Calculated properties

Formula, Space group, System, Functional, Remark, Result, measured
B₄C₄CdMg, P2/m, -, PET-OMat-S (machine-learned potential), -, cell volume per atom 10.3 Å3/atom, -
CdHg₄SSe₄, Imm2, -, GGA-PBEsol, -, incompressibility 53 GPa, -
Al₂In, I4/mmm, -, rMS-RPBEl, doubtful: it includes the strain energy of another functional's geometry, ΔEf 0.11 eV/atom, -
BaBeSnO4, Cm, -, GGA-PBEsol, -, electron effective mass m* 0.45 m_0, -
AlGa₂Sb₃, Cmc2₁, -, r²SCAN, -, density 5.067 g/cm3; mean NN distance 2.656 Å; length of lattice vector a 13.00 Å; lattice constant b 7.503 Å; lattice constant c 7.146 Å; mean bond length between the Sb site and its 4 nearest neighbours 2.662 Å, -
CaO₄Ru, I4₁/a, under biaxial strain of +1% in the (001) plane, mTASK, -, maximum site-projected spin moment 1.172 Bohr magnetons, -
KNa₂Sb, Fm-3m, -, GLLB-SC, -, theoretical minimum direct band gap 2.527 eV, "band gap 1.0 eV (cubic, AlCu2Mn type, p-type)"
Mg₃S₄Se₂Sn₃, P3m1, -, PET-OMat-S (machine-learned potential), -, Hill shear modulus 31.66 GPa; Hill Young's modulus EH 80.49 GPa; C11 89.22 GPa; C12 35.88 GPa; C13 43.02 GPa; C33 109.6 GPa, -
Mn₂Sb₂Sr, P-3m1, "(0001)-plane biaxial strain: +2%, cell clamped out of plane", HISS, not the ground state; doubtful: it relaxed to a cell whose proportions differ from the given one's by over 8%, net magnetic moment μ 2.00 μB per atom, -
InAsO4, I41/a, -, LDA, -, ΔEf -1.57 eV/atom, "InAsO4 (phase not stated): formation enthalpy -233.8 kcal/mol, or -1.69 eV/atom (298 K)"
CdZn2S3, Cc, -, PET-MAD-S 1.6 (machine-learned potential), -, ΔEf -0.95 eV/atom, -
LiAlF₄ (lithium tetrafluoroaluminate), Cmmm, -, GGA-PBEsol, -, theoretical minimum direct band gap 7.408 eV, -
ZrPd2In, Fm-3m, -, HSE, doubtful: it includes the strain energy of another functional's geometry, ΔEf -0.88 eV/atom, -
CaPb₄Te₅, I4/mmm, -, r2SCAN+SOC, -, electron effective mass m* 0.07 m_0, -
LiPd₅, Cmmm, -, GGA-PBEsol, -, lowest q = 0 optical phonon frequency ν_opt (minus sign if imaginary) 122.5 cm-1, -
Sc3Ru2Tl, P4/mmm, -, GGA-PBEsol, -, lowest q = 0 optical phonon frequency ν_opt (minus sign if imaginary) 65.73 cm-1, -
Ta2NbCo6Cu3, Immm, -, PET-OMat-S (machine-learned potential), -, Hill shear modulus 56.38 GPa; Hill Young's modulus EH 155.1 GPa; highest zone-center phonon frequency of the computed cell 257.6 cm-1; ΔE_mix vs. Fm-3m NbCo₂Cu and Fm-3m TaCo₂Cu -0.272 meV per atom; polycrystalline Poisson's ratio ν (Hill average) 0.376; longitudinal wave speed cL in a polycrystal 5.061 km/s, -
CGa₂S, I-42d, -, WC, -, ΔEf -0.15 eV/atom, -
AlInS₃, R3m, -, HSE06+D3(BJ), -, theoretical minimum direct band gap 2.855 eV, -
CGaW₂, R3m, under biaxial strain of +2.4% in the (0001) plane, PET-OMAD-S (machine-learned potential), -, cell volume per atom 13.2 Å3/atom, -
ordered Ba₀.₅Sr₀.₅Si₂, F-43m, -, r2SCAN+D3(BJ), -, hole effective mass (harmonic mean over directions) 0.272 m_0, -
VPt3, Pm-3m, -1.5% uniaxial strain along [001], GAM, -, net magnetic moment μ 0.31 μB per atom, "unstrained VPt3 (Cu3Au type, Pm-3m): saturation moment per atom 0.0253 μB (atomically ordered)"
HfMoSi, P-62m, -, GGA-PBEsol, -, cell volume per atom 16.1 Å3/atom, -
L10 iron platinum, P4/mmm, -, optB88-vdW, -, cell volume per atom 14.0 Å3/atom, volume 13.70 Å³/atom (diffraction)